We ran rev-vdW-DF2 on orthorhombic ordered GeS0.5Se0.5 (Pmn21) (+2.4% (010) biaxial strain) and found that its lattice parameter along the a axis is 3.877 Å, its lattice constant b is 10.65 Å, its lattice constant c is 4.458 Å, its mass per unit volume is 4.623 g/cm3, its average nearest-neighbor distance ⟨dNN⟩ is 2.518 Å and its minimum first-shell distance around Se is 2.593 Å.

When PbSnO2 (P4mm) is calculated with rev-vdW-DF2 (remark: without LO-TO splitting), the highest phonon wavenumber at q = 0 (without LO–TO splitting) is 425 cm⁻¹.

When rhombohedral HfTa (R-3m) is calculated with DFT-PBEsol, the ΔEf is 0.22 eV per atom.

We ran PET-OMat-S (machine-learned potential) on tetragonal Cs2I6PbSn (P4/m) and found that its ΔEf is -1.12 eV per atom.

When hexagonal AuHgNi6 (P-6m2) is calculated with DFT-PBEsol, the magnetic moment is 0.30 μB per atom.

When tetragonal AsLiMg (P4/nmm) (at the lattice parameters of LiMgSb) is calculated with DFT-PBEsol, the G_VRH is 9.56 GPa, the Hill Young's modulus EH is 24.61 GPa, the elastic modulus C11 is 54.25 GPa, the elastic modulus C12 is -3.06 GPa, the elastic modulus C13 is 3.54 GPa and the elastic modulus C33 is 57.19 GPa.

We ran WC on monoclinic NbO2 (C2/m) (-1.2% (100) biaxial strain) and found that its average DOS within approximately ±0.4 eV of the Fermi level is 0.316 states/eV per atom.

When trigonal AlGa2N3 (P3m1) (+1% (0001) biaxial strain) is calculated with DFT-PBE, the lattice parameter along the a axis is 3.221 Å, the lattice constant c is 15.45 Å, the mass per unit volume is 4.989 g/cm3, the average nearest-neighbor distance ⟨dNN⟩ is 1.945 Å, the minimum first-shell distance around Ga is 1.965 Å and the distance from gallium to the furthest atom in its first coordination sphere is 1.988 Å.

We ran DFT-PBEsol on Mn2Co2PdNi3 (Pmm2) and found that its cell volume per atom is 11.3 A^3/atom.

We ran DFT-PBE on TaVN2 (P-6) (+0.75% uniaxial strain along [1-100]) and found that its lattice parameter along the a axis is 5.110 Å, its lattice constant c is 5.637 Å, its mass per unit volume is 10.21 g/cm3, its average nearest-neighbor distance ⟨dNN⟩ is 2.019 Å, its minimum first-shell distance around V is 1.929 Å and its distance from vanadium to the furthest atom in its first coordination sphere is 2.097 Å.

We ran DFT (LDA) on monoclinic Ni3PdSi4 (Pm) (uniaxial [010] strain of +2.4%) and found that its average DOS within approximately ±0.2 eV of the Fermi level is 0.267 states/eV per atom.

We ran DFT (LDA) on tetragonal O3SrTi (P4mm) and found that its lattice parameter along the a axis is 3.862 Å, its lattice constant c is 3.862 Å, its mass per unit volume is 5.290 g/cm3, its average nearest-neighbor distance ⟨dNN⟩ is 2.084 Å and its minimum nearest-neighbour distance for Ti is 1.918 Å. Experimentally, O3SrTi (cubic, Pm-3m) has a density of 5.1 g/cm³ (298 K).

We ran PET-OMat-S (machine-learned potential) on rhombohedral Li2NbS6Ta (R3) (+1% (0001) biaxial strain) and found that its elastic strain energy is 1.006 meV per atom and its direction-averaged in-plane stress σip (positive for tension) is 0.884 GPa.

We ran SCAN on LiBiSn2O6 (R3) and found that its hole conductivity effective mass (directional harmonic mean) is 1.775 m_e.

When hexagonal CoCu (P-6m2) (+0.8% (10-10) biaxial strain) is calculated with DFT-PBE, the cell volume per atom is 11.6 A^3/atom.

We ran HSE06@PBE on Mo2Se3Te (P3m1) and found that its calculated Eg (direct) is 1.326 eV. Experiment gives Mo2Se3Te (alloy, P63/mmc) an optical gap of 1.42 eV (1 layer, photoluminescence peak).

We ran GW (G0W0@PBE) on TlBiBr4 (Cmmm) and found that its calculated Eg (direct) is 2.251 eV.

When orthorhombic N2NbV (Pmm2) (+2.25% (001) biaxial strain) is calculated with DFT (LDA), the average DOS within approximately ±0.2 eV of the Fermi level is 0.133 states/eV per atom.

We ran DFT-PBE on cubic perovskite F3KNi (+3% (001) biaxial strain) and found that its mass per unit volume is 3.685 g/cm3, its average nearest-neighbor distance ⟨dNN⟩ is 2.212 Å, its minimum first-shell distance around K is 2.890 Å, its distance from potassium to the furthest atom in its first coordination sphere is 2.957 Å and its ε⊥ (normal to the (001) plane) is -1.719 %. Experimentally, unstrained F3KNi (cubic perovskite, Pm-3m) has a density of 3.986 g/cm³ (298 K, X-ray density).

When rhombohedral Mo4Ta (R-3m) is calculated with DFT (LDA), the average DOS within approximately ±0.2 eV of the Fermi level is 0.832 states/eV per atom.

When orthorhombic O5SeSn (Pnma) is calculated with DFT-HSE06, the calculated Eg (direct) is 1.156 eV.

We ran DFT-HSE06 on a nanosheet of AsFe2I (uniaxially strained in-plane by -0.5%, normal to a shortest lattice vector) and found that its highest spin magnetic moment among all atomic sites is 3.219 μ_B.

We ran DFT-PBEsol on tetragonal BiMgReSb (I4/mmm) (at 1 GPa) and found that its cell volume per atom is 21.9 A^3/atom.

We ran MACE-MPA-0 (machine-learned potential) on tetragonal ordered Sr0.5Ca0.5O (P4/mmm) and found that its ΔE relative to P-6m2 is -76.07 meV per atom.

When orthorhombic Co4Fe3Pt (Cmmm) is calculated with MACE-MPA-0 (machine-learned potential), the ΔEf is -0.04 eV per atom.

We ran DFT-r2SCAN on GaPO4 (Pnma) and found that its ΔEf is -2.33 eV per atom. In experiments on GaPO4 (trigonal, P3121), the formation enthalpy is -1413 kJ/mol.

When orthorhombic LaNbO6Pb2 (Pmm2) is calculated with SevenNet-0+D3(BJ) (machine-learned potential), the cell volume per atom is 17.5 A^3/atom.

When tetragonal BC2Zr3 (I4/mmm) (at 16 GPa) is calculated with PW91, the calculated band gap is 0.00 eV.

We ran rVV10 on hexagonal MoTe4Ti (P-6m2) and found that its average DOS within approximately ±0.2 eV of the Fermi level is 0.317 states/eV per atom.

We ran DFT-PBEsol on fcc In (remark: doubtful) and found that its ⟨vF⟩ is 13.78 10⁵ m/s.

We ran PET-OMAD-S (machine-learned potential) on trigonal Cu3MgS2Se2 (P3m1) and found that its lowest Γ-point phonon frequency excluding acoustic modes (imaginary reported as negative) is -35.67 cm⁻¹.

We ran vdW-DF-cx on O1-CoO2 (P-3m1) and found that its average DOS within approximately ±0.2 eV of the Fermi level is 0.888 states/eV per atom, its ⟨vF⟩ is 1.594 10⁵ m/s, its spin polarisation of the electronic states near the Fermi level is -41.08 % and its highest spin magnetic moment among all atomic sites is 0.503 μ_B.